{"compound": "alpha-Zr", "space_group": "P63/mmc", "system": "+0.5% uniaxial strain along [0001]", "method": "PBE", "volume [A^3/atom]": 23, "observed": "unstrained Zr (P63/mmc): volume 23.28 Å³/atom (diffraction)"}
{"compound": "SbB2N3", "space_group": "Amm2", "method": "rev-vdW-DF2", "heat of formation [eV per atom]": -0.3}
{"compound": "MgZn3O4", "space_group": "R3m", "system": "-1.5% biaxial strain in the (10-10) plane, other dimensions held", "method": "PBE", "CBM effective mass [m_0]": 0.19}
{"compound": "PtCo2NiSi4", "space_group": "Pm", "system": "at the lattice parameters of PtPd2NiSi4", "method": "PBEsol", "average DOS within approximately ±0.2 eV of the Fermi level [states/eV per atom]": 0.361}
{"compound": "CsRbCu2Hf2N4", "space_group": "I-42m", "system": "(001) biaxial strain, ε = +1%", "method": "PET-OMAD-S (machine-learned potential)", "total energy per atom referenced to zero strain [meV atom⁻¹]": 2.531, "mean in-plane stress (negative in compression) [GPa]": 2.191}
{"compound": "InAlO3", "space_group": "R32", "method": "MACE-MPA-0+D3(BJ) (machine-learned potential)", "volume [A^3/atom]": 11}
{"compound": "Ti3AlN", "space_group": "Pm-3m", "system": "at 1.5 GPa", "method": "PET-MAD-S 1.6 (machine-learned potential)", "remark": "without LO-TO splitting", "top zone-centre optical mode [1/cm]": 668}
{"compound": "GaB3N3As", "space_group": "Cm", "system": "at 4 GPa", "method": "rev-vdW-DF2", "longest N–X distance (X = first-shell neighbor) [Å]": 1.575, "ΔV/V0 [%]": -7.902}
{"compound": "TaWMo2", "space_group": "P2/m", "system": "(001) biaxial strain, ε = +1%", "method": "r2SCAN", "average DOS within approximately ±0.2 eV of the Fermi level [states/eV per atom]": 0.387, "⟨vF⟩ [10⁵ m/s]": 7.585}
{"compound": "wurtzite AlSb", "space_group": "P63mc", "system": "-4.5% biaxial strain in the (0001) plane, other dimensions held", "method": "GLLB-SC", "directional harmonic mean hole mass ⟨1/mh*⟩⁻¹ [m_0]": 0.283, "observed": "unstrained AlSb (F-43m): hole mass 0.4 m_e"}
{"compound": "BiSbTe3", "space_group": "Pmc21", "system": "-0.8% biaxial strain in the (001) plane", "method": "PBE+D3(BJ)", "remark": "doubtful: the gap is so narrow that the bands may be inverted", "directional harmonic mean hole mass ⟨1/mh*⟩⁻¹ [m_0]": 0.137, "observed": "BiSbTe3 (R-3m): hole mass 0.14 m_e (single crystal, cyclotron mass, p-type metallic sample, Shubnikov-de Haas oscillations)"}
{"compound": "NbW3Mo2", "space_group": "Amm2", "system": "+2.25% uniaxial strain along [010]", "method": "rSCAN", "remark": "doubtful: the k-mesh, or the interpolation on it, may be too coarse", "average DOS within approximately ±0.2 eV of the Fermi level [states/eV per atom]": 0.419}
{"compound": "AgCu2Al3O6", "space_group": "C2/m", "system": "(001) biaxial strain, ε = -1%", "method": "PBEsol", "unit-cell parameter a [Å]": 14.08, "b lattice parameter [Å]": 2.833, "lattice constant c [Å]": 6.731, "ρ [g/cm3]": 5.608, "mean distance to the closest neighbouring atom [Å]": 1.886, "shortest Al–neighbor distance in the first coordination shell [Å]": 1.867}
{"compound": "Pb4Cd2Se4TeS", "space_group": "Amm2", "method": "PBEsol", "ρ [g/cm3]": 7.806, "mean distance to the closest neighbouring atom [Å]": 2.806, "unit-cell parameter a [Å]": 6.068, "b lattice parameter [Å]": 6.064, "lattice constant c [Å]": 17.68, "average nearest-neighbor distance at the 6-coordinate Cd site [Å]": 2.940}
{"compound": "Sr3Sn2O7", "space_group": "I4/mmm", "method": "PBEsol", "directional harmonic mean hole mass ⟨1/mh*⟩⁻¹ [m_0]": 1.276}
{"compound": "Li3BIn", "space_group": "Pm-3m", "method": "PBE", "volume [A^3/atom]": 16}
{"compound": "SnMoSe4", "space_group": "P-3m1", "method": "rev-vdW-DF2", "volume [A^3/atom]": 23}
{"compound": "TiMo2ReTe8", "space_group": "P-6m2", "system": "at 2 GPa", "method": "rev-vdW-DF2", "average DOS within approximately ±0.4 eV of the Fermi level [states/eV per atom]": 0.446}
{"compound": "W3Ge2Si4", "space_group": "Cm", "method": "r2SCAN", "shortest W–neighbor distance in the first coordination shell [Å]": 2.574, "longest W–X distance (X = first-shell neighbor) [Å]": 2.709}
{"compound": "Sr2ZrTiO6", "space_group": "I4/m", "method": "PBEsol", "lowest Γ-point phonon frequency excluding acoustic modes (imaginary reported as negative) [1/cm]": -31.85, "mean high-frequency relative permittivity": 5.389, "n_avg (long-wavelength limit, mean over directions)": 2.321, "birefringence Δn (ne − no)": 0.019}
{"compound": "Sn2Si3", "space_group": "Imm2", "system": "+1% biaxial strain in the (100) plane", "method": "LDA", "volume [A^3/atom]": 25}
{"compound": "Ge2SSe", "space_group": "Pmn21", "method": "LDA (VWN)", "CBM effective mass [m_0]": 0.27}
{"compound": "WGeSi", "space_group": "Cm", "system": "+0.8% uniaxial strain along [001]", "method": "PBEsol", "average DOS within approximately ±0.4 eV of the Fermi level [states/eV per atom]": 0.202, "total energy per atom referenced to zero strain [meV atom⁻¹]": 1.103, "uniaxial stress σ (positive in tension) [GPa]": 3.071}
{"compound": "Pb3ZnSeTe3", "space_group": "R3m", "method": "PBE", "heat of formation [eV per atom]": -0.3}